Simulation summary

Q: What does hybrid DFT (HSE06) give for a two-dimensional (2D) nanosheet of CGe (space group P63/mmc) (5-layer slab)?
A: The IP is 5.34 eV.

Q: What does vdW-DF-C09 give for a sheet of HfSnSe4 (space group C2/m) (1 layer)?
A: The IP is 5.91 eV.

Task: estimate the DFT-PBE result for a (1 0 0) slab of Al2Ga3Sb5 (space group I-4m2) (6.6 Å thin film).
Answer: IP 4.71 eV

Q: What does hybrid DFT (HSE06) give for a (0 0 1) slab of NaSi2 (space group P4132) (6.4 Å thin film)?
A: The IP is 4.37 eV.

Q: What does PBE+D3(BJ) give for the (110) surface of H4NBr (space group P-43m) (5.6 Å film)?
A: The IP is 5.67 eV.

Task: estimate the DFT (r2SCAN) result for a (11-20) slab of Ge3Sn (space group R3m) (10.6 Å thick hydrogen-passivated film).
Answer: IP 4.57 eV

Q: What does hybrid DFT (HSE06) give for a two-dimensional (2D) nanosheet of Al4Ga2Se5Te (remark: doubtful)?
A: The IP is 6.50 eV.

Task: estimate the DFT-PBE result for a (1 0 0) slab of O3SiZn (space group C2/m) (5.0 Å thin film).
Answer: IP 6.52 eV

Q: What does PBE+D3(BJ) give for a two-dimensional (2D) nanosheet of MoTe4W (space group Cm) (1L nanosheet)?
A: The IP is 4.75 eV.

Q: What does PBE0+D3(BJ)-ATM give for a (1 1 0) slab of rutile O2Ti (16.2 Å thin film)?
A: The IP is 8.76 eV.
In experiments on the (110) surface of O2Ti (P42/mnm), the ionisation energy is 8.2 eV ((110) face).

Q: What does PBE+D3(BJ) give for a two-dimensional (2D) nanosheet of Bi2Sb2Se3Te3 (space group Cm) (3-layer slab) (remark: doubtful)?
A: The IP is 5.35 eV.

Q: What does DFT (LDA) give for a sheet of AuBr (space group P42/ncm) (3 layers)?
A: The IP is 5.29 eV.

Task: estimate the DFT (LDA) result for a (1 0 0) slab of S4TeZn5 (space group I-4m2) (7.7 Å thin film).
Answer: IP 5.18 eV

Task: estimate the PBE+D3 result for a (0 0 1) slab of high-temperature clinoenstatite (MgO3Si) (7.4 Å thin film).
Answer: IP 5.74 eV

Task: estimate the DFT (LDA) result for a (1 1 0) slab of half-Heusler GePtTi (space group F-43m) (10.5 Å thin film).
Answer: IP 4.54 eV

Q: What does PBE+D3(BJ) give for a two-dimensional (2D) nanosheet of BiSbTe3 (space group P2/m) (2-layer slab)?
A: The IP is 4.80 eV.

Task: estimate the DFT-PBE result for a (1 0 0) slab of Ag3KSe2 (space group C2/m) (15.1 Å thin film).
Answer: IP 4.06 eV

Task: estimate the HSE06@PBE result for a two-dimensional (2D) nanosheet of Ga2SeTe (space group R3m) (4-layer slab) (remark: doubtful).
Answer: IP 4.58 eV

Task: estimate the DFT-PBE result for a sheet of NaLiNb2Br12 (space group Pc) (2 layers) (remark: doubtful).
Answer: IP 6.60 eV

Task: estimate the HSE06@PBE result for the (001) surface of rutile SnO2 (space group P42/mnm) (9.7 Å film).
Answer: IP 7.88 eV
Experiment gives SnO2 (rutile, P42/mnm) an ionisation energy of 8.5 eV.

Q: What does DFT (LDA) give for a (1 1 0) slab of S4SnTi (space group Imma) (10.0 Å thin film)?
A: The IP is 6.38 eV.

Q: What does vdW-DF give for a (1 0 0) slab of O6Sr2TiZr (space group I4/m) (11.2 Å thin film)?
A: The IP is 5.96 eV.

Task: estimate the DFT-PBEsol result for a (0 1 0) slab of N2ScY (space group C2/m) (5.0 Å thin film).
Answer: IP 3.14 eV

Task: estimate the hybrid DFT (HSE06) result for a (0 0 1) slab of CdSb (space group Pbca) (8.5 Å thin film).
Answer: IP 4.86 eV

Task: estimate the revPBE result for a (1 0 0) slab of AlGa2NP2 (space group Imm2) (3.6 Å thin film).
Answer: IP 5.13 eV

Task: estimate the DFT (LDA) result for a two-dimensional (2D) nanosheet of InS (space group P-6m2) (1L nanosheet).
Answer: IP 6.56 eV

Q: What does DFT-PBEsol give for a (0 0 1) slab of Al4GeO8 (space group C2/m) (22.7 Å thin film)?
A: The IP is 6.69 eV.

Task: estimate the DFT-PBEsol result for a (0 0 1) slab of orthorhombic-I HfO2 (5.0 Å thin film).
Answer: IP 7.37 eV

Q: What does optB88-vdW give for a sheet of W2S3Te (space group Pmn21) (3 layers) (remark: doubtful)?
A: The IP is 5.97 eV.

Q: What does DFT (r2SCAN) give for a (0 1 0) slab of Ge2SnTe3 (space group Cm) (4.3 Å thin film)?
A: The IP is 4.78 eV.

Q: What does DFT-PBE give for the (11-20) surface of Cd2HgS2Te (space group P3m1) (6.4 Å film)?
A: The IP is 5.40 eV.

Task: estimate the hybrid DFT (HSE06) result for a (001) film of AgCl (about 11 Å thick, with Na for the outermost Ag).
Answer: IP 5.65 eV